GGA-PBEsol predicts that Ba_{La} in B₂Ir₃La (P6/mmm, no. 191) (16.7% Ba substitution) has a density of states within about 0.4 eV of the Fermi level of 0.366 states/eV per atom.
PBE+D3(BJ) gives Sb_{Si} in ordered Sn₀.₃₇₅Si₀.₁₂₅Ge₀.₅ (P-43m, no. 215) (1 out of 4) (remark: doubtful) a density of states within about 0.4 eV of the Fermi level of 0.133 states/eV per atom.
r²SCAN predicts that orthorhombic perovskite O₃RuSr has a density of states within about 0.4 eV of the Fermi level of 0.821 states/eV per atom.
GGA-PBE gives In_{Si} in ε-FeSi-type NiSi (12.5% In substitution) a density of states within about 0.4 eV of the Fermi level of 0.374 states/eV per atom.
GGA-PBE gives Si2C (C2221) a density of states within about 0.4 eV of the Fermi level of 0.064 states/eV per atom and an energy of mixing from Si and C in the P43212 structure of -44.18 meV/atom.
rSCAN predicts that O substituting for P (site 2 of 2) in Nb4AsP3 (C2) (16.7% O) has a density of states within about 0.4 eV of the Fermi level of 0.332 states/eV per atom.
optB88-vdW gives In_{Si} (10-fold site) in Si₄TaTi (F222, no. 22) (1 out of 24) a density of states within about 0.4 eV of the Fermi level of 0.275 states/eV per atom.
TPSS predicts that BCoMo (P-62m, no. 189) has a density of states within about 0.4 eV of the Fermi level of 0.766 states/eV per atom, a spin polarisation near the Fermi level of -9.65 % and a largest spin moment on one atom of 0.260 μB.
GFN1-xTB (tight binding) gives B_{C} in CSi₃ (R3m, no. 160) (6.25% B substitution) (remark: doubtful: it relaxed to a cell whose proportions differ from the given one's by over 8%) a density of states within about 0.4 eV of the Fermi level of 0.123 states/eV per atom.
GGA-PBE gives W substituting for Ti in HfTiN2 (P-6m2) (1 in 9) a density of states within about 0.4 eV of the Fermi level of 0.299 states/eV per atom.
r²SCAN gives B_{N} (next to 4 Hf and 2 Zr) in HfNZr (Cmmm, no. 65) (1 out of 8) a density of states within about 0.4 eV of the Fermi level of 0.444 states/eV per atom.
GGA-PBE predicts that MnNi₆Se₈ (Fm-3m, no. 225) has a density of states within about 0.4 eV of the Fermi level of 0.772 states/eV per atom, a spin polarisation near the Fermi level of 1.83 % and a largest spin moment on one atom of 2.792 μB.
r²SCAN gives Co₃Fe (P4/mmm, no. 123) a density of states within about 0.4 eV of the Fermi level of 0.699 states/eV per atom, a spin polarisation near the Fermi level of -64.52 % and a largest spin moment on one atom of 2.896 μB.
r²SCAN gives Nb_{Ta} in Fe₂Ta (Fd-3m, no. 227) (1 out of 8) a density of states within about 0.4 eV of the Fermi level of 0.959 states/eV per atom, a spin polarisation near the Fermi level of 13.78 %, a net spin moment of the cell of 30.77 μB and a largest spin moment on one atom of 2.156 μB.
GGA-PBE gives B2 CoTi (Pm-3m) (remark: doubtful) a density of states within about 0.4 eV of the Fermi level of 1.326 states/eV per atom and a spin polarisation near the Fermi level of 28.51 %.
r²SCAN gives Hf3Ge2 (P4/mbm) a density of states within about 0.4 eV of the Fermi level of 0.571 states/eV per atom.
GGA-PBE predicts that Zn_{Au} in AgAu (R-3m, no. 166) (6.25% Zn substitution) has a density of states within about 0.4 eV of the Fermi level of 0.281 states/eV per atom.
WC gives Ag_{Au} in Au₂CaCd (Fm-3m, no. 225) (1 out of 16) a density of states within about 0.4 eV of the Fermi level of 0.370 states/eV per atom.
WC predicts that ordered Zr₀.₅Hf₀.₅C (P4/mmm, no. 123) has a density of states within about 0.4 eV of the Fermi level of 0.153 states/eV per atom.
GGA-PBEsol predicts that Rh has a density of states within about 0.4 eV of the Fermi level of 1.350 states/eV per atom, a Drude plasma energy (mean over directions) of 10.22 eV and a resistivity times mean free path, ρλ (mean over directions) of 3.222 10⁻¹⁶ Ω m². When it is measured, the plasma energy is 5.19 eV (from infrared Drude fit, optical). When Rh (Fm-3m) is measured, the product of resistivity and mean free path is 4.5 10⁻¹⁶ Ω m² (film, by Fuchs' model, Fuchs-Sondheimer fit of resistivity against thickness).
PBE+D3(BJ) predicts that V_{Ta}⁰ in BiS₄Ta (Cm, no. 8) (calculated in a cell of 36 atoms) has a density of states within about 0.4 eV of the Fermi level of 0.272 states/eV per atom.
GGA-PBEsol gives Mn_{Mo} in ordered W₀.₅Mo₀.₅N (P3m1, no. 156) (11.1% Mn substitution) a density of states within about 0.4 eV of the Fermi level of 0.652 states/eV per atom, a spin polarisation near the Fermi level of -1.72 %, a net spin moment of the cell of 1.029 μB and a largest spin moment on one atom of 1.121 μB.
GGA-PBE gives A15 IrTi₃ (Pm-3n, no. 223) a density of states within about 0.4 eV of the Fermi level of 1.331 states/eV per atom.
GGA-PBEsol gives Sr_{Pd}⁰ in O₄Pd₃Sr (Pm-3n, no. 223) (calculated in a cell of 32 atoms) a density of states within about 0.4 eV of the Fermi level of 0.192 states/eV per atom.
r²SCAN predicts that Si_{Sb} in famatinite Cu₃S₄Sb (I-42m, no. 121) (1 out of 4) has a density of states within about 0.4 eV of the Fermi level of 0.256 states/eV per atom.
GGA-PBE gives In_{Ge} (site 1 of 7) in Ge₇Pb (P3m1, no. 156) (1 out of 28) a density of states within about 0.4 eV of the Fermi level of 0.144 states/eV per atom.
vdW-DF predicts that S_{W}⁰ in MoNbS₈W₂ (P-6m2, no. 187) (calculated in a cell of 36 atoms) has a density of states within about 0.4 eV of the Fermi level of 0.288 states/eV per atom.
GGA-PBE predicts that V_{W}⁰ in ordered W₀.₅Mo₀.₅Ge₀.₅Si₁.₅ (Amm2, no. 38) (calculated in a cell of 36 atoms) has a density of states within about 0.4 eV of the Fermi level of 0.148 states/eV per atom.
LDA gives Fe substituting for Ru (site 2 of 2) in OsRu3B8 (Amm2) (1 in 9) a density of states within about 0.4 eV of the Fermi level of 0.245 states/eV per atom.
GGA-PBEsol predicts that CoNiAl2 (C2/m) (under +0.5% of biaxial strain in the (001) plane) has a density of states within about 0.4 eV of the Fermi level of 0.566 states/eV per atom.
LDA predicts that Sc_{Y} in As₄La₃Y (I4/mmm, no. 139) (1 out of 4) has a density of states within about 0.4 eV of the Fermi level of 0.168 states/eV per atom.
GGA-PBEsol gives Ni_{Au} in A15 AuZr₃ (1 out of 8) a density of states within about 0.4 eV of the Fermi level of 1.001 states/eV per atom.